{"formula": "In8As7NS32", "sg": "I-4, No. 82", "xc": "HSEsol", "calculated energy gap [eV]": 2.68}
{"formula": "LaSi3N5", "sg": "P212121", "xc": "DD-r2SCANH with spin-orbit coupling", "calculated energy gap [eV]": 5.39, "measured": "optical gap 4.5 eV (as the onset of absorption, at an unstated temperature, by diffuse reflectance)"}
{"formula": "SrZrN2", "sg": "R-3m", "xc": "DD-r2SCANH with spin-orbit coupling", "calculated energy gap [eV]": 1.23}
{"formula": "ordered Ge0.5Si0.5O2", "sg": "Cmmm, No. 65", "xc": "HSE06", "calculated energy gap [eV]": 5.29}
{"formula": "SbTeS5", "sg": "P1, No. 1", "xc": "r2SCAN+rVV10", "calculated energy gap [eV]": 1.45}
{"formula": "ordered Mg0.75Zn0.25Te", "sg": "P-43m, No. 215", "xc": "HSE06", "calculated energy gap [eV]": 2.76}
{"formula": "barium metaniobate", "sg": "Pmma, No. 51", "xc": "r2SCANh", "calculated energy gap [eV]": 3.35, "measured": "BaNb2O6 (C2221): band gap 3.84 eV (powder, diffuse reflectance)"}
{"formula": "ScCs3Se3", "sg": "C2/m, No. 12", "xc": "HSE06", "calculated energy gap [eV]": 3.19}
{"formula": "M'-type thulium tantalate", "xc": "HSE06", "remark": "4f levels left out", "calculated energy gap [eV]": 5.70}
{"formula": "ZrCuKS3", "sg": "Cmcm, No. 63", "xc": "DD-RSH-CAM with spin-orbit coupling", "calculated energy gap [eV]": 1.90, "measured": "optical gap 1.4 eV (at an unstated temperature, by diffuse reflectance, on a powder)"}
{"formula": "LuAM", "sg": "P21/c, No. 14", "xc": "r2SCAN", "calculated energy gap [eV]": 4.59}
{"formula": "Rh2ThPr", "sg": "Amm2, No. 38", "xc": "r2SCAN", "remark": "4f levels left out", "calculated energy gap [eV]": 0.00}
{"formula": "Mg2CaSb2", "sg": "P-3m1, No. 164", "xc": "HSE06", "calculated energy gap [eV]": 1.34}
{"formula": "ErSbO4", "sg": "P-1", "xc": "HSE06", "remark": "4f levels left out", "calculated energy gap [eV]": 4.31}
{"formula": "RhAlNa2O4", "sg": "C2/m, No. 12", "xc": "HSE06", "calculated energy gap [eV]": 3.68}
{"formula": "Ca3GaAs3", "sg": "Pnma", "xc": "HSE06", "calculated energy gap [eV]": 1.00}